Simulation summary

Compound, Space group, Theory, Result, lab value
CoH, P63/mmc, DFT-r2SCAN, largest atomic magnetic moment 1.53 Bohr magnetons; saturation magnetisation μ_0M_s 1.41 T; Fermi-level spin polarization magnitude 76 %; ferromagnetic stabilization energy relative to the lowest competing magnetic order 35 meV per magnetic atom, "CoH (Fm-3m): ordered moment = 1.3 μB (powder, for Co)"
AlCrV, P-3m1, DFT-r2SCAN, largest atomic magnetic moment 2.78 Bohr magnetons; saturation magnetisation μ_0M_s 0.25 T; Fermi-level spin polarization magnitude 62 %, -